First-principles data

crystal  symmetry  system  lab value  theory  remark  result
Mg2ZnO3  P42/mmc  Cd substituting for Zn, 1 in 8  -  PET-OMat-S (machine-learned potential)  -  substitution energy 1.05 eV
NiO  R-3m  Nb at the Ni position, 1 in 26  -  GGA-PBEsol  -  lattice constant a 2.937 Å; lattice constant c 7.146 Å; mean distance from the doped site to its 6 nearest neighbours 2.054 Å; change in volume per atom 1.797 %
Ni2PdPtSi2  P4mm  neutral antisite Si on the Pt sublattice, 24-atom cell  -  HSE  -  density of states within about 0.4 eV of the Fermi level 0.223 states/eV per atom
AuHfIn  P-6m2  Ag at the Au position, 1 in 12  -  HISS  doubtful  density of states within about 0.4 eV of the Fermi level 0.349 states/eV per atom
Cl6LiRb2Ti  P-3m1  (10-10) facet, 12.1 Å film  -  r²SCAN  -  electron affinity 3.34 eV
BaGaPd2  Pmmn  -  -  HSE  -  density of states within about 0.2 eV of the Fermi level 0.318 states/eV per atom
O3SnSr  Cmcm  (110) facet, 12.2 Å film  bulk O3SnSr (Pnma): optical gap = 4.1 eV (roughly, an indirect gap, at an unstated temperature)  HISS  -  calculated band gap 4.28 eV
Mn2Fe3Pt2Ni3  P4mm  (110) surface, 3.7 Å film  -  GGA-PBEsol  not the ground state  density of states within about 0.2 eV of the Fermi level 0.952 states/eV per atom; largest spin moment on one atom 3.998 μB
Bi2In2S2SeTe3  Imm2  -  -  GGA-PBEsol  doubtful: it relaxed to a cell whose proportions differ from the given one's by over 8%  calculated band gap 0.00 eV
LuYO4  Cm  -  -  GGA-PBEsol  without LO-TO splitting  highest zone-center phonon 893 cm-1
Fe2P-type GePt2  -  Pd at the Pt position (10-fold site), 16.7% Pd  -  GGA-PBEsol  -  lattice constant a 6.751 Å; lattice constant c 3.461 Å; mean distance from the doped site to its 10 nearest neighbours 2.710 Å; change in volume per atom -0.784 %
AcNaTe2  R-3m  -  -  r²SCAN  -  lattice constant a 4.772 Å; lattice constant c 22.59 Å
Ba2PdSn6  P-3m1  (10-10) facet, 11.9 Å film  -  GGA-PBEsol  doubtful  density of states within about 0.2 eV of the Fermi level 0.334 states/eV per atom
CuAuIn4  I422  -  -  HSE  -  density of states within about 0.4 eV of the Fermi level 0.300 states/eV per atom
Ga2Al3PAs4  R3m  (11-20) surface, 8.0 Å film  -  DFT-LDA  -  electron affinity 4.40 eV
CuGaLa  P31m  Pt at the Cu position (next to 3 Ga and 6 La), 1 in 18  -  r2SCAN+SOC  -  density of states within about 0.4 eV of the Fermi level 0.528 states/eV per atom
FeGaPt3  C2/c  (100) facet, 6.5 Å film  -  HSE  -  calculated band gap 0.00 eV
CdHgO2  R-3m  (11-20) surface, 3.5 Å film  -  GGA-PBEsol  -  calculated band gap 1.44 eV
monoclinic AsFeO4  P2_1/c  Ti at the Fe position, 1 in 8  -  GGA-PBEsol  not the ground state  net spin moment of the cell 34 μB; largest spin moment on one atom 3.759 μB
Al2BaO4  P2_1/m  -  -  WC  doubtful  hole mass (harmonic mean over directions) 2.092 m_e
B6Nb2Y  -  (10-10)-oriented film, about 14 Å thick ({11-20} on the underlying hexagonal axes), with Cr for the outermost Nb  -  GGA-PBEsol  -  mean distance to the nearest neighbour 1.976 Å; height between the outermost atoms 12.49 Å; distance from a replaced site to the nearest atom of the rest of the film 2.270 Å
Pt4SSe5Te2  P3m1  Cl substituting for Se (site 1 of 5), 1 in 15  -  rev-vdW-DF2  doubtful: it includes the strain energy of another functional's geometry  substitution energy 0.18 eV
O4VZr  P2/c  neutral O vacancy (3-fold site), 24-atom cell  -  r2SCAN+D3(BJ)-ATM  -  net spin moment of the cell 6 μB; largest spin moment on one atom 1.561 μB
B2Hf  P-3m1  Sn at the Hf position, 1 in 18  -  PET-OMat-S (machine-learned potential)  -  substitution energy 6.70 eV